PBE+D3 predicts that Cu2SnBi [P-6m2] has a computed VBM–CBM gap of 0.00 eV.

PBEsol gives PdNiSi2 [Pmn21] a wavenumber of the lowest-lying optical phonon at the Brillouin zone centre (negative if imaginary) of 110.3 cm^-1.

PBE+D3(BJ) gives Al2B2N2AsP [Pmm2] a mean atomic volume of 14.5 Å³/atom.

PBE gives CaSi4 [Fmmm] a formation energy of -0.06 eV/atom.

HSE06@PBE gives a N-for-O substitution (4-fold site) in yttrium orthoniobate [P2/c] (sublattice concentration 1/16) a computed widest DOS gap near the Fermi level E_F of 2.370 eV, a computed highest occupied to lowest unoccupied eigenvalue gap of 2.253 eV, a net μ_spin per cell of 1 μB and a largest single-site spin moment (m_max) of 0.220 μB. Experimentally, undoped YNbO4 (C2/c) has a band gap of 4.1 eV (powder, absorption edge and luminescence excitation).

PBE gives Sn2SiGeO8 [Pm] a formation energy of -1.65 eV/atom.

LDA predicts that germanium antimonide [Fm-3m] has a mean atomic volume of 23.1 Å³/atom.

PBE predicts that Hf substituting for Ti (next to 4 Li and 8 Ti) in Ti2AgLi [P4mm] (12.5% Hf) has a unit-cell edge length a of 2.930 Å, a c of 8.263 Å, an average nearest-neighbor distance at the 12-coordinate dopant site of 2.990 Å and a per-atom volume change ΔV/V_0 of 1.806 %.

PBE gives a neutral missing N atom (site 3 of 8) in Sn3GeSi2N8 [Pm] (periodic cell with 28 atoms) a maximum atomic displacement in the host lattice of 0.136 Å.

revPBE+D3(BJ) gives RbH2CdOI3 [Cc] a computed VBM–CBM gap of 2.81 eV.

GFN1-xTB (tight binding) predicts that a Ga-for-Ge substitution in ordered Ge0.125Si0.875 [R3] (sublattice concentration 1/4) has a D(E) averaged from about 0.4 eV below to about 0.4 eV above E_F of 0.281 states/eV per atom.

HSE06@PBE predicts that RbAuO [I4/mmm] has a computed direct gap E_g,dir of 2.936 eV.